DFT results

Formula	Symmetry	Case	Theory	Remark	Result	measured
CaLaNi2Pb2	P-3m1	-	DFT (r2SCAN)	the magnetic order is undecided	largest local moment 0.19 μB; Js 0.00 T; magnitude of the spin polarization at the Fermi level 0.00 %; lowest energy among non-FM spin configurations, referenced to FM -4 meV per magnetic atom	-
CdBe2S3	Fdd2	-	r2SCAN+rVV10	-	CB to CB+1 separation ΔE at the CBM k-point 0.26 eV; closest approach in energy of the top valence band to the next lower band around the VBM 0.00 eV; smallest principal effective mass of holes 0.49 m₀; highest hole effective mass in any crystal direction 4.97 m₀; absolute VBM offset between spin channels 0.00 eV; VB1–VB2 splitting at the VBM 0.05 eV	-
beta-zinc tetraborate	-	-	DFT (r2SCAN)	-	position of the hole polaron level relative to the valence band edge 1.69 eV; stabilisation energy of the self-trapped hole relative to the delocalised hole 0.45 eV	-
Rb2Pt(BrO3)6	R-3	(10-11) surface	DFT (r2SCAN)	-	Ead of H2O on a metal(loid) cation -0.56 eV; Ead of CO on a metal(loid) cation -0.16 eV; adsorption energy difference (CO minus H2O) at a metal or metalloid cation site 0.40 eV	-
K2SrV4O12	P4/nbm	-	r2SCAN+U	-	E_f -2.57 eV/atom	-
Hf6NiSb2	P-62m	-	r2SCAN+rVV10	-	compression modulus 137 GPa	-
Pt5B2	C2/c	(1 1 -1)-oriented surface	r2SCAN+rVV10	-	surface energy per unit area 1.84 J/m²	-
Y2Te5	P4/nmm	-	DFT (r2SCAN)	-	net magnetic moment μ 0.00 μB per atom	-
CdSiP2	I-42d	neutral Cd vacancy, Cd-rich	r2SCAN+rVV10	-	E_f 3.18 eV	-
orthorhombic copper germanium selenide	-	-	DFT (r2SCAN)	-	density 5.60 g cm⁻³; formation energy with respect to competing phases 12 meV atom⁻¹; cohesion energy 3.50 eV/atom; total density of states (TDOS) at EF 0.12 per eV per atom	density 5.57 g/cm³
Co8Rh15ZrS32	Cm	-	DFT (r2SCAN)	the magnetic order is undecided	largest local moment 2.15 μB; Js 0.06 T; magnitude of the spin polarization at the Fermi level 70 %; lowest energy among non-FM spin configurations, referenced to FM -64 meV per magnetic atom	-
K2AsP2	Fddd	(0 1 1)-oriented surface, against: InP	r2SCAN+rVV10	-	semilocal IP 3.27 eV; electron affinity at the semilocal level 2.19 eV	-
ordered Ba0.4375Sr0.5Ca0.0625O	R-3m	(10-11)-oriented surface	DFT (r2SCAN)	-	surface energy per unit area 0.77 J/m²	-
ThCu2Ge2	C2/m	(310) surface	DFT (r2SCAN)	perhaps lowered by a distortion	surface energy per unit area 0.94 J/m²	-
LaRh2Ge	Cmcm	-	DFT (r2SCAN)	-	density 8.85 g cm⁻³; formation energy with respect to competing phases -38 meV atom⁻¹; cohesion energy 5.60 eV/atom; total density of states (TDOS) at EF 0.42 per eV per atom	-
BaAgScTe3	Cmcm	-	hybrid DFT (HSE06)	-	computed minimum vertical gap between the valence and conduction bands 1.40 eV; computed band gap including spin-orbit coupling 0.84 eV	-
CaAl2As2O7	R32	-	hybrid DFT (HSE06)	-	computed minimum vertical gap between the valence and conduction bands 5.66 eV	-
CO2 (carbon dioxide)	R-3c	-	r2SCAN+rVV10	-	modulus of rigidity (G) 5 GPa; elastic modulus 12 GPa	CO2 (solid, Pa-3): Young's modulus 13.12 GPa (80 K)
CuScS2	P3m1	-	r2SCAN+rVV10	-	volume per atom 17.9 Å³ per atom	volume 18.40 Å³/atom (diffraction)
Nb3AlC2	P63/mmc	-	DFT-LDA	-	modulus of rigidity (G) 152 GPa; elastic modulus 371 GPa	-
HoCu4Cd	F-43m	-	DFT (r2SCAN)	-	E_f -0.27 eV/atom	-
Ag2TeSe3	Cc	(130) surface	r2SCAN+rVV10	-	surface energy per unit area 0.51 J/m²	-
BaSrZnTeO6	F-43m	(111) surface	DFT (r2SCAN)	-	surface energy per unit area 1.04 J/m²	-
Co2Ni5	C2/c	-	DFT (r2SCAN)	-	mean formation energy of a set of vacancies 1.51 eV	-